Simulation summary

MoGaO4 (Cmmm) was studied in HSE06 hybrid DFT, where its density of states within about 0.2 eV of the Fermi level equals 0.079 states/eV per atom, its shear modulus (Hill average) equals 125.3 GPa, its Young's modulus (Hill average) equals 321.6 GPa, its Poisson's ratio (Hill average) equals 0.283, its longitudinal speed of sound in a polycrystal equals 8.201 km/s and its transverse speed of sound in a polycrystal equals 4.514 km/s.
Within DFT (PBEsol), tantalum carbide (Cmcm, no. 63) is found to have a density of states within about 0.2 eV of the Fermi level of 0.270 states/eV per atom, a mean Fermi velocity of 7.179 10⁵ m/s, a Drude plasma energy (mean over directions) of 5.623 eV and a resistivity times mean free path, ρλ (mean over directions) of 11.81 10⁻¹⁶ Ω m². Experimentally, TaC (Fm-3m) has a plasma energy of 7.9 eV (fit to optical phase data).
Cd₄SbAsBr₂ (I4̄, no. 82) was studied in r2SCAN meta-GGA, where its lowest optical phonon at the zone centre (negative if imaginary) equals 26.34 cm⁻¹.
Within DFT-LDA, MoW₂Co (Ama2, no. 40) is found to have a magnetic moment of 0.14 μB per atom.
AgAl₅ (C2/m, no. 12) was studied in r2SCAN meta-GGA, where its density of states within about 0.4 eV of the Fermi level equals 0.357 states/eV per atom.
AgBiOSe (P4/nmm, no. 129) (-3% biaxial strain parallel to (110)) was studied in SevenNet-l3i5+D3(BJ) (machine-learned potential), where its lowest optical phonon at the zone centre (negative if imaginary) equals 35.77 cm⁻¹.
Within DFT (PBEsol), YScInGaN₄ (Pm, no. 6) is found to have a static dielectric constant of 13.1.
Within AM05, YCo₄Ga (F4̄3m, no. 216) (-1% strain applied along the [001] axis) is found to have a magnetic moment of 0.75 μB per atom. As measured, unstrained YCo4Ga (alloy, P6/mmm) has a saturation moment per atom of 0.7167 μB (4 K, magnetisation to 9 T).